Computed values

Crystal  Symmetry  System  Functional  Highest spin moment of any atom [μB]  ΔE relative to the FM-initialised state [meV per Cr atom]  experiment
LiCrTe<sub>2</sub>  P-3m1  spins up-up-down  HSE06  3.332  -5.840  LiCrTe2 (P-3m1): ordered moment 2.36 μB (for Cr, 4 K, neutron powder diffraction)